DFT results

vdW-DF-C09 predicts that hexagonal Co₂Ni₃Mo [No. 187] has an electronic density of states near the Fermi level (within about 0.2 eV) of 1.116 states/eV per atom, a spin polarization P close to the Fermi level of -48.14 % and a highest spin magnetic moment among all atomic sites of 1.590 μB.
LMBJ predicts that YScIn2N4 [I-4m2] has an electron band mass of 0.26 m_0.
rev-vdW-DF2 gives InGeTe3 [P-31m] (+1% biaxial strain in the (0001) plane) a strain energy per atom of 1.517 meV per atom and an avg. in-plane stress (+ = tension) of 0.778 GPa.
DFT-HSE06 predicts that rhombohedral PbCd₇S₇Se [No. 160] has a computed Eg^dir of 1.944 eV.
PBEsol+SOC predicts that tetragonal Pd₂GdSi₂ [No. 139] has an electronic density of states near the Fermi level (within about 0.2 eV) of 0.558 states/eV per atom, a highest spin magnetic moment among all atomic sites of 6.758 μB and a maximum on-site orbital magnetic moment (absolute value) of 0.045 μB.
DFT-HSE06 gives Ti4Nb4W4CoCu3 [P-43m] a cell volume per atom of 15.5 Å³/atom.
WC gives Cd4SnSe2Te3 [R-3m] (remark: doubtful) an electronic density of states near the Fermi level (within about 0.2 eV) of 0.263 states/eV per atom.
SCAN predicts that BeSnPSb [Cc] (on the lattice of BeSnPAs) has an electronic density of states near the Fermi level (within about 0.2 eV) of 0.015 states/eV per atom.
DFT-PBEsol gives ThSi2-type yttrium disilicide [No. 141] a cell volume per atom of 18.7 Å³/atom. In the lab, YSi2 (P6/mmm) shows a volume of 17.71 Å³/atom (diffraction).
PBEsol+SOC predicts that tetragonal Pd₄Ti₃ [No. 139] has an electronic density of states near the Fermi level (within about 0.2 eV) of 0.984 states/eV per atom.
mBJ gives monoclinic LaKSiSe₂S₂ [No. 4] a computed electronic band gap of 2.81 eV.
DFT-r2SCAN gives trigonal MoTaSi₂C₄ [No. 156] a formation energy of 0.02 eV atom⁻¹.
evGW@r2SCAN predicts that monoclinic HgAgKS₂ [No. 12] (+1.5% (010) biaxial strain) has a computed electronic band gap of 1.14 eV.
PET-MAD-S 1.6+D3(BJ) (machine-learned potential) gives trigonal calcium astatide (CaAt₂) [No. 164] (+3% (0001) biaxial strain) a cell volume per atom of 43.5 Å³/atom.
HSE06+D3(BJ) predicts that triclinic C₈H₁₂P₄ [No. 2] (pressurized to 1.5 GPa) (remark: doubtful) has an electron band mass of 1.47 m_0.
DFT-PBEsol gives orthorhombic Hg₂ZnPb₃Te₆ [No. 65] an electronic density of states near the Fermi level (within about 0.4 eV) of 0.326 states/eV per atom.
DFT-PBEsol gives trigonal AgRbSiBr₆ [No. 149] a cell volume per atom of 33.8 Å³/atom.
SOGGA11 predicts that tetragonal Hg₂Cd₃S₃Te₂ [No. 119] (+1.2% axial strain in the [001] direction) has a computed electronic band gap of 0.77 eV.
DFT-PBEsol predicts that orthorhombic CuCo₆Ti₅ [No. 71] (+1.5% axial strain in the [001] direction) has a cell volume per atom of 12.2 Å³/atom.
DFT-r2SCAN gives Pb3P2Se6 [P-3] (+2% uniaxial strain along [1-100], other dimensions held) an electron band mass of 0.44 m_0.
MS-PBEl predicts that trigonal AuPt₂Sr₆ [No. 162] (-1.2% (0001) biaxial strain) has a strain energy per atom of 1.748 meV per atom and an avg. in-plane stress (+ = tension) of -0.549 GPa.
HSE06+D3 predicts that orthorhombic fluorine (F) [No. 64] (pressurized to 2 GPa) has a computed electronic band gap of 6.38 eV.
DFT-r2SCAN gives cubic PbPtZr [No. 216] a cell volume per atom of 22.5 Å³/atom.
DFT-r2SCAN gives tetragonal InNiMg₅ [No. 123] a formation energy of -0.09 eV atom⁻¹.